| crystal | space group | case | functional | remark | result | experimental value |
|---|---|---|---|---|---|---|
| ordered In0.875Ga0.125As0.125Sb0.875 | P1 | Te_Sb (site 2 of 7), 1 of 14 replaced | DFT-PBEsol | - | lattice constant a 4.573 Å; cell length b 7.878 Å; length of lattice vector c 15.03 Å; average of the 4 shortest interatomic distances from the doping site 2.926 Å; volume change per atom 0.976 % | - |
| BiSb3Se2Te4 | Cm | sheet, layer count 2 | r2SCAN+D3(BJ) | doubtful | conduction band minimum below the vacuum level 4.32 eV | - |
| ordered Mg0.5Zn0.5O | P3m1 | neutral V_Zn, +1.5% biaxial strain in the (0001) plane, 36-atom supercell | DFT-PBEsol | - | cell spin magnetic moment 2 Bohr magnetons; largest atomic spin magnetic moment 0.282 Bohr magnetons | - |
| δ-GaSe | P63mc | sheet, 3 layers | PBE0@PBE | - | calculated min. direct gap 2.612 eV | GaSe (P63mc): band gap 2.3 eV (film, 3 layers, 77 K, scanning tunnelling spectroscopy) |
| TiNbCN | R3m | (11-20) surface plane, film 9.3 angstroms in thickness | vdW-DF-C09 | doubtful | electronic DOS in a window of about ±0.2 eV centered on the Fermi energy 0.335 states/eV per atom | - |
| MgCdZnO3 | P2_1/m | - | mBJ | - | calculated widest band gap in the vicinity of the Fermi level 2.780 eV; calculated highest occupied to lowest unoccupied eigenvalue gap 2.780 eV | - |
| FeNiI4 | P2_1/m | sheet, 1 monolayer | DFT-r2SCAN | - | ionization energy 5.45 eV | - |
| SnSiGeO6 | P1 | - | rigid-ion Morse (force field) | - | volume per atom 16.2 Å^3/atom | - |
| MoN | P6_3/mmc | O_N, 1 of 16 replaced | DFT-PBEsol | - | electronic DOS in a window of about ±0.4 eV centered on the Fermi energy 0.445 states/eV per atom | - |
| Sb4SeS3I4 | Pm | - | DFT-PBEsol | - | hole effective mass mh* harmonically averaged over directions 0.814 mₑ | - |
| Sb2SeTe2 | R3m | sheet, 2 layers | PBE+D3(BJ) | doubtful | conduction band minimum below the vacuum level 4.09 eV | - |
| BN | P-6m2 | - | r2SCAN+rVV10 | - | calculated E_gap 4.86 eV | optical gap 6.04 eV (deep-UV cryogenic micro-photoluminescence of the exciton) |
| Cd5S3SeTe | R3m | As substituting for Te, 1 in 4 | DFT-PBEsol | doubtful: the moment doesn't fit the electron count, so bands are partly filled on this k-mesh | cell spin magnetic moment 0.561 Bohr magnetons; largest atomic spin magnetic moment 0.116 Bohr magnetons | - |
| ZnTlGaO4 | R3m | neutral Tl_Ga, 28-atom cell, μi = μi(pure element) | DFT-PBEsol | - | energy of formation 3.69 eV | - |
| GeBi2Te4 | R-3m | - | HSEsol | - | calculated min. direct gap 0.860 eV | band gap 0.2 eV (0 K) |
| GaBi | P4/nmm | (001) surface, 4.7 Å film | SCAN | doubtful: it includes the strain energy of another functional's geometry | surface energy γ 0.23 J m-2 | - |